DFT results

InGaPSb (#156) | GGA-PBE | DOS within ~0.2 eV of EF: 0.152 states/eV per atom
HfZrO4(100) surface (#59), 5.4 Å thick | GGA-PBEsol | surface formation energy: 1.8 J m-2
BaSeO3 (P21/m), (010) surface, 8.5 Å film | GGA-PBE | E_vac − E_VBM: 6.0 eV
ZrTiGeSi3 (#5) | r2SCAN meta-GGA | cell length a: 5.002 Å | cell length b: 8.589 Å | c: 5.064 Å | crystallographic density Dx: 5.189 g/cc | mean nearest-neighbour distance: 2.616 Å | average distance d_avg from Zr to the 10 nearest atoms: 2.790 Å
rock-salt YN (Fm-3m), (001) surface, 7.3 Å film | HSE06@PBE | computed lowest direct bandgap: 1.488 eV [experiment: bulk YN (Fm-3m): smallest direct gap = 1.45 eV (powder, optical absorption edge)]
WRuO4 (#65) | r2SCAN meta-GGA | cell length a: 6.764 Å | cell length b: 6.859 Å | c: 2.826 Å
NbP (I41md), neutral P vacancy, 36-atom cell, P-rich | r2SCAN meta-GGA (remark: doubtful) | ΔEf: 4.2 eV
LiF(110) surface, 7.2 Å thick | rSCAN | computed lowest direct bandgap: 6.812 eV [experiment: bulk LiF (Fm-3m): band gap = 14.2 eV]
Pb3GeSSeTe2 (Pmm2) | GGA-PBE | formation energy: -0.4 eV per atom
GaAlN2 (Cm), (010) surface, 6.3 Å film | r2SCAN meta-GGA (remark: doubtful: it includes the strain energy of another functional's geometry) | surface formation energy: 2.2 J m-2
Hg2ZnTe3 (#1), Sb_Te defect (site 5 of 6), site fraction 1/12 | MACE-MPA-0 (machine-learned potential) | substitution energy: 0.8 eV
CuAlSiSe4 (#5), Ag_Cu defect, site fraction 1/6 | AM05 (remark: doubtful: it includes the strain energy of another functional's geometry) | substitution energy: 0.3 eV